DFT (LDA) run on Pb2ZrSnO6 (P4mm) finished: mean atomic volume = 13.7 Å³ per atom
PET-MAD-S 1.6 (machine-learned potential) run on CsLiCrO₄ (#216), +3% isotropic strain within the (111) plane finished: mean atomic volume = 19.6 Å³ per atom
DFT-r2SCAN run on A15 Nb3Al (Pm-3n), +0.5% biaxial strain in the (110) plane finished: mean atomic volume = 17.4 Å³ per atom
PET-OMat-S (machine-learned potential) run on Ru₅Si₃ (#55), uniaxially strained by -1.2% along [001] finished: mean atomic volume = 13.1 Å³ per atom
DFT-PBE run on GaAlN2O8 (C2), -1.6% biaxial strain in the (001) plane finished: mean atomic volume = 10.9 Å³ per atom
CHGNet 0.3.0 (machine-learned potential) run on K4ZnP2 (R-3m), +1% biaxial strain in the (0001) plane finished: mean atomic volume = 34.3 Å³ per atom [experimental value: unstrained K4ZnP2 (R-3m): volume = 34.53 Å³/atom (diffraction)]
PET-OMat-S (machine-learned potential) run on ScTaPd₆ (#123), uniaxially strained by -3% along [110] finished: mean atomic volume = 15.6 Å³ per atom
GFN1-xTB (tight binding) run on MoRu₁₁ (#155), uniaxially strained by -1% along [11̄00] finished: mean atomic volume = 14.4 Å³ per atom
PBE+D3 run on MgZnAsI (#156) finished: mean atomic volume = 29.6 Å³ per atom
PET-OMat-S (machine-learned potential) run on L12 Pt3In (Pm-3m) finished: mean atomic volume = 16.6 Å³ per atom [experimental value: volume = 15.86 Å³/atom (diffraction)]
PBE+U run on K₆V₂O₇ (#14) finished: mean atomic volume = 19.5 Å³ per atom
DFT-PBE run on Al₃SbP₂As₂ (#42) finished: mean atomic volume = 24.3 Å³ per atom